Experiment gives NiAl (Pm-3m) a volume of 11.96 Å³/atom (diffraction). With DFT (PBEsol), we obtain for B2 NiAl (space group Pm3̄m, no. 221) a volume of 11.7 Å³/atom. With PBE+D3, we obtain for B2PSb (space group R3m) (-1.5% uniaxial strain along [0001]) a hole effective mass (harmonic mean over directions) of 0.256 m_0, an energy difference ΔE with respect to the unstrained lattice of 3.289 meV/atom and a uniaxial tensile stress (negative in compression) of -4.732 GPa. With DFT (r2SCAN), we obtain for B2 IrAl a volume of 13.4 Å³/atom. Experiment gives unstrained ZnSe (F-43m) a density of 5.27 g/cm³ (300 K). With DFT (PBEsol), we obtain for cubic ZnSe (+1% equibiaxial strain in (001)) a ρ of 5.330 g/cm³, an average nearest-neighbor distance ⟨dNN⟩ of 2.445 angstrom, a shortest Zn nearest-neighbour distance of 2.445 angstrom, a maximum distance from Zn to its first-shell neighbors of 2.445 angstrom and a (001) out-of-plane strain of -1.187 %. With DFT (PBE), we obtain for orthorhombic RePt intermetallic (space group Pmma, no. 51) a softest optical mode frequency at q = 0 (negative if unstable) of 73.61 cm^-1. Calculations on trigonal calcium zinc antimonide (CaZn₂Sb₂) (space group P3̄m1, no. 164) (-0.5% equibiaxial strain in (0001)) with DFT (r2SCAN) yield a (0001) out-of-plane strain of 0.323 %. With RPBE, we obtain for rhombohedral Li₃Ga₂ intermetallic (space group R3̄m, no. 166) a density of states within about 0.2 eV of the Fermi energy of 0.181 states/eV per atom, an orientationally averaged unscreened plasma frequency of 5.746 eV, a basal-plane Drude plasma energy ħω_p of 5.961 eV, a Drude ħω_p (c-axis component) of 5.290 eV, a direction-averaged ρλ of 15.20 10⁻¹⁶ Ω m² and an in-plane ρ0 × λ (⊥ c) of 14.08 10⁻¹⁶ Ω m². Calculations on trigonal titanium tungsten aluminum carbide (Ti₃WAl₂C₂) (space group P3m1, no. 156) with DFT (PBEsol) (remark: without LO-TO splitting) yield a highest-frequency Γ mode without LO–TO splitting of 700 cm^-1. With hybrid DFT (HSE06), we obtain for 2H-CuInO₂ (space group P6₃/mmc, no. 194) (pressurized to 4 GPa) a theoretical lowest direct bandgap of 2.783 eV. Calculations on tetragonal ordered ZnSe₀.₅S₀.₅ (space group P4̄m2, no. 115) with DFT (PBE) yield an E_mix (ref. ZnSe and ZnS, both F4̄3m) of 10.06 meV/atom. In experiments on TaGa3 (I4/mmm), the volume is 16.05 Å³/atom (diffraction). Calculations on TiAl3-type TaGa₃ with DFT (PBEsol) yield a volume of 15.4 Å³/atom. When unstrained LaIrSi3 (BaNiSn3-type tetragonal, I4mm) is measured, the electron–phonon coupling constant is 0.41 (ceramic, by McMillan's formula, McMillan inversion of heat capacity data). With DFT (PBEsol), we obtain for tetragonal lanthanum iridium silicide (LaIrSi₃) (space group I4mm, no. 107) (+2% biaxial strain in (001), no Poisson relaxation) a 300 K lattice-scattering resistivity in the basal plane of 30.31 micro-ohm cm, a phonon contribution to the c-axis resistivity at 300 K of 27.42 micro-ohm cm, an electron-phonon coupling parameter of 0.412 and an electron MFP at 300 K of 7.227 nm. Calculations on NiAs-type TiAs with DFT-LDA yield a density of states within about 0.2 eV of the Fermi energy of 0.805 states/eV per atom. As measured, NbRu2Al (Fm-3m) has a volume of 14.43 Å³/atom (diffraction). With DFT (PBEsol), we obtain for NbRu2Al (space group P4/mmm) a volume of 14.3 Å³/atom. Experiment gives AuAl2 (Fm-3m) a resistivity of 7.9 μΩ cm (face-centred cubic). Calculations on fluorite-type AuAl₂ with DFT (r2SCAN) yield an electron-phonon resistivity at 300 K of 6.0 micro-ohm cm. With DFT-LDA, we obtain for tetragonal iridium platinum silicide (IrPtSi₂) (space group P4/mmm, no. 123) (with the lattice vectors of IrPtAl₂) a density of states within about 0.2 eV of the Fermi energy of 0.688 states/eV per atom and a ⟨vF⟩ of 5.347 10⁵ m/s. With rSCAN, we obtain for tetragonal NbSiC₂ (space group P4̄m2, no. 115) a density of states within about 0.2 eV of the Fermi energy of 0.663 states/eV per atom and a ⟨vF⟩ of 3.356 10⁵ m/s. With GLLB-SC, we obtain for AlH3 (space group R-3c) (at 5 GPa) a hole effective mass (harmonic mean over directions) of 0.993 m_0. Calculations on hexagonal potassium niobium sulfide (KNbS₂) (space group P6₃/mmc, no. 194) with HSE06@PBE yield a theoretical band gap of 1.24 eV. Experimentally, unstrained AlAs (F-43m) has a shear modulus of 44 GPa and a Young's modulus of 116 GPa. Experimentally, unstrained AlAs (zincblende, F-43m) has a Poisson's ratio of 0.3. Calculations on cubic AlAs (-0.75% equibiaxial strain in (110)) with DFT (PBEsol) yield a G_VRH of 39.66 GPa, an aggregate Young's modulus Y (VRH) of 101.2 GPa, an energy difference ΔE with respect to the unstrained lattice of 1.226 meV/atom, a mean biaxial stress (tension positive) of -1.122 GPa and a νH of 0.276. With DFT (PBEsol), we obtain for cubic TaWVRu intermetallic (space group F4̄3m, no. 216) an elastic modulus C44 of 88.52 GPa, an orientationally averaged unscreened plasma frequency of 3.296 eV, a direction-averaged ρλ of 20.77 10⁻¹⁶ Ω m², a νH of 0.324, a polycrystalline longitudinal elastic wave velocity vl of 5.376 km s⁻¹ and a polycrystalline transverse sound velocity of 2.746 km s⁻¹. Calculations on γ-TiCu (space group P4/nmm) (-1.2% biaxial strain in the (110) plane) with SevenNet-0 (machine-learned potential) yield an energy difference ΔE with respect to the unstrained lattice of 3.321 meV/atom and a mean biaxial stress (tension positive) of -3.151 GPa. With DFT (r2SCAN), we obtain for cubic V₃W intermetallic (space group Fm3̄m, no. 225) (remark: doubtful: it includes the strain energy of another functional's geometry) a mixing energy relative to V and W in the Im3̄m structure of -37.82 meV/atom. Calculations on hexagonal ZrPt₃ intermetallic (space group P6₃/mmc, no. 194) with PW91 (remark: doubtful) yield a density of states within about 0.2 eV of the Fermi energy of 0.233 states/eV per atom. Calculations on scheelite-type KTcO₄ with DFT (PBEsol) yield a K0 of 22 GPa. Calculations on In2PAs (space group R-3m) with DFT (PBEsol) yield a ρ of 6.500 g/cm³, an average nearest-neighbor distance ⟨dNN⟩ of 2.756 angstrom, a unit cell dimension a of 3.909 angstrom, a c lattice constant of 19.43 angstrom and a mean distance d_avg of the 6 nearest atoms from the In site of 2.778 angstrom. When GaAs (F-43m) is measured, a = 5.654 Å (zinc blende, 300 K) and the density is 5.32 g/cm³ (zincblende, 300 K). With DFT (PBEsol), we obtain for zinc-blende GaAs (space group F-43m) a unit cell dimension a of 5.690 angstrom, a ρ of 5.215 g/cm³, an average nearest-neighbor distance ⟨dNN⟩ of 2.464 angstrom, a shortest Ga nearest-neighbour distance of 2.464 angstrom and a maximum distance from Ga to its first-shell neighbors of 2.464 angstrom. With DFT (r2SCAN), we obtain for tetragonal W₇Ta intermetallic (space group P4̄m2, no. 115) (remark: without LO-TO splitting) a highest-frequency Γ mode without LO–TO splitting of 259 cm^-1. With DFT (PBEsol), we obtain for tetragonal NiPtAl intermetallic (space group I4mm, no. 107) a density of states within about 0.2 eV of the Fermi energy of 0.437 states/eV per atom, a ⟨vF⟩ of 5.197 10⁵ m/s, a G_VRH of 74.46 GPa, an aggregate Young's modulus Y (VRH) of 199.5 GPa, an elastic modulus C11 of 276.5 GPa and an elastic modulus C12 of 167.4 GPa. With DFT (PBEsol), we obtain for hexagonal zirconium tungsten aluminum carbide (ZrWAlC) (space group P6₃mc, no. 186) a volume of 14.7 Å³/atom. In experiments on Sb (R-3m), the volume is 30.14 Å³/atom (diffraction). Calculations on rhombohedral Sb (space group R3̄m, no. 166) with DFT-LDA yield a volume of 28.9 Å³/atom. Calculations on tetragonal scandium gallium nitride (Sc₂GaN₃) (space group I4/mmm, no. 139) with DFT-LDA (remark: doubtful: the gap is so narrow that the bands may be inverted) yield an electron effective mass m* of 0.22 m_0.